First-principles data

With DFT-HSE06, we obtain for Pm4Lu2O9 (C2/m) (remark: 4f levels left out) a calculated energy gap of 5.1 eV.
With DFT-HSE06, we obtain for Li5GaO4 (P-4m2) a calculated energy gap of 5.8 eV.
Experimentally, EuTe (Fm-3m) has a band gap of 2.0 eV. Calculations on EuTe (P6_3/mmc) with r2SCAN+D3 yield a calculated energy gap of 0.0 eV.
With DFT-HSE06, we obtain for CaHgF4 (P4/mmm) a calculated energy gap of 4.4 eV.
Calculations on LaTaO4 (C2/c) with DFT-HSE06 yield a calculated energy gap of 4.4 eV.
With DFT-HSE06, we obtain for ordered Cs0.5K1.5PdH2 (P4/mmm) a calculated energy gap of 1.4 eV.
Calculations on LiB3CO3 (C2) with DFT-r2SCAN yield a calculated energy gap of 3.0 eV.
Calculations on Li2AuP (C2/c) with HSEsol yield a calculated energy gap of 0.2 eV.
Measurements on BaFe2S3 (Cmcm) find a band gap of 0.16 eV (Arrhenius fit of resistivity). Calculations on BaFe2S3 (Cmcm) with DFT-PBEsol yield a calculated energy gap of 0.0 eV.
As measured, TeO3 (VF3-type rhombohedral (phase I, beta-TeO3), R-3c) has a band gap of 3.25 eV (powder). With DFT-r2SCAN, we obtain for TeO3 (P6322) (no spin) a calculated energy gap of 0.9 eV.
With DFT-HSE06, we obtain for Tl4OF2 (I-42d) a calculated energy gap of 1.8 eV.
Calculations on Ba2CrOsO6 (P-6m2) with DFT-HSE06 yield a calculated energy gap of 2.7 eV.
With DFT-HSE06, we obtain for HgHCl (P4/nmm) a calculated energy gap of 5.2 eV.
Experiment gives Bi2O3 (phase not stated) a band gap of 2.8 eV (300 K, direct). With DFT-r2SCAN, we obtain for HPC-Bi2O3 a calculated energy gap of 2.0 eV.
With r2SCANh, we obtain for MgAl2O4 spinel (Fd-3m) a calculated energy gap of 7.2 eV.
As measured, NaCu2O2 (Pnma) has an optical gap of 2.25 eV (for light polarised along the Cu²⁺ chains, between 7 and 300 K, by spectroscopic ellipsometry, on a single crystal). With DFT-HSE06, we obtain for NaCu2O2 (Pnma) a calculated energy gap of 2.4 eV.